First-principles data

compound & space group & case & theory & remark & volume per atom [Å^3/atom] & measured \\
\hline
PuGe3 & Pm-3m, cubic & - & DFT (PBEsol) & not the ground state & 18.3 & - \\
Cd5Hg3S8 & P3m1 & +1.6% biaxial strain in the (11-20) plane & r2SCAN meta-GGA & - & 26.1 & - \\
Cs2RhCl4IBr & I4mm, tetragonal & - & r2SCAN meta-GGA & - & 31.9 & - \\
Rb2PbSb2 & Ibam, orthorhombic & - & HSE06 hybrid DFT & - & 45.6 & - \\
trirutile MgTa2O6 & - & -3% isotropic strain within the (001) plane & MACE-MPA-0 (machine-learned potential) & - & 11.3 & unstrained MgTa2O6 (P42/mnm): volume = 11.38 Å³/atom (diffraction) \\
ordered Mg0.125Cd0.5Zn0.375S & P3m1, trigonal & - & MACE-MPA-0 (machine-learned potential) & - & 23.6 & - \\
Ca2HfBiO6 & C2/m, monoclinic & - & SevenNet-0 (machine-learned potential) & - & 14.2 & - \\
InSiS3 & P-31m & +1% uniaxial strain along [1-100] & r2SCAN+D3(BJ) & - & 21.8 & - \\
ordered Ba0.25Sr0.75Se0.25Te0.75 & Amm2, orthorhombic & -1% isotropic strain within the (010) plane & DFT (PBEsol) & - & 35.3 & - \\
RuNi5 & Cmmm, orthorhombic & - & PET-OMat-S (machine-learned potential) & - & 11.3 & - \\
Sr2Cu2GaGe3 & Amm2, orthorhombic & - & r2SCAN meta-GGA & - & 20.7 & - \\
Au2CuSn4 & C2/m, monoclinic & +4.5% isotropic strain within the (010) plane & DFT (PBEsol) & - & 22.7 & - \\